Simulation summary

HSE06 run on indium vanadium oxide InVO3 [#62], at the lattice parameters of InCrO3 finished: magnetic moment per atom = 0.40 μB per atom
LDA run on Pt3Fe3Co2 [P-4m2] finished: magnetic moment per atom = 1.51 μB per atom
r2SCAN run on strontium manganese oxide Sr2Mn2O5 [#55], (010) biaxial strain, ε = -0.75% (remark: not the ground state) finished: magnetic moment per atom = 0.89 μB per atom
PBE run on cubic perovskite CoSrO3, FM spin arrangement finished: magnetic moment per atom = 0.50 μB per atom [observed: CoSrO3 (cubic perovskite, Pm-3m): saturation moment per atom = 0.5 μB]
r2SCAN+rVV10 run on CoVP2S6 [#5] finished: magnetic moment per atom = 0.00 μB per atom
PBEsol run on Mn-Fe compound MnFe [#221], uniaxial strain ∥ [111]: -3% finished: magnetic moment per atom = 1.50 μB per atom
LDA run on manganese chloride MnCl2 [#164], at the lattice parameters of TiCl2 finished: magnetic moment per atom = 1.66 μB per atom
r2SCAN run on strontium ruthenium niobium oxide Sr2RuNbO6 [#123], under 4.5 GPa pressure (remark: doubtful) finished: magnetic moment per atom = 0.10 μB per atom